First-principles data

formula	space group	case	measured	method	remark	result
BaHN	No. 107	-	-	revM11	-	calculated band gap 7.8 eV
NaBrF4	No. 82	-	-	TASK	doubtful	hole mass (harmonic mean over directions) 7.106 m_e
NiPd2Ge4	No. 166	-	-	PBEsol+DMFT	-	calculated band gap 0.0 eV
MgCd2ZnSe4	Pm	at 0.5 GPa	-	r²SCAN	-	lowest optical phonon at the zone centre (negative if imaginary) 33.20 cm⁻¹; mean electronic relative permittivity 5.718; long-wavelength refractive index (mean over directions) 2.391
GaSc2Y3N6	No. 123	-	-	r²SCAN	-	electron effective mass 0.26 m_e
Al2ZnGeN4	I-4	-	-	PET-OMAD-S (machine-learned potential)	-	volume 11 Å³/atom
In2MgCa	No. 225	-	-	PET-OMAD-S (machine-learned potential)	-	formation energy -0.3 eV/atom
AgCo3Ru2	No. 123	-	-	r2SCAN-L	doubtful	formation energy 0.3 eV/atom
MnHfF6	R-3	-	-	r²SCAN	-	formation energy -3.6 eV/atom
Pt2Mo-type VNi2	Immm	-	volume = 11.57 Å³/atom (diffraction)	r²SCAN	-	volume 11 Å³/atom
ordered InP0.25Sb0.75	No. 156	-	-	r²SCAN	-	lowest optical phonon at the zone centre (negative if imaginary) 29.48 cm⁻¹
ordered Zr0.5Ti0.5Si	No. 11	-	-	SevenNet-l3i5 (machine-learned potential)	-	bulk modulus 142 GPa
Hg3Se2Cl2	No. 199	-	density = 7.65 g/cm³ (cubic, X-ray density), a = 9.06 Å (cubic)	HSE06	-	density 6.920 g/cm³; mean distance to the nearest neighbour 2.645 Å; lattice constant a 9.273 Å; mean distance from the Se site to its 3 nearest neighbours 2.526 Å
Zn8S6TeSe	No. 6	-	-	PBEsol	-	bulk modulus 72 GPa
FeCa2O3	No. 71	-	-	r2SCAN+rVV10	not the ground state	largest spin moment on one atom 3.548 μB
Cd4ZnSTe4	R3m	-	-	LDA	-	volume 30 Å³/atom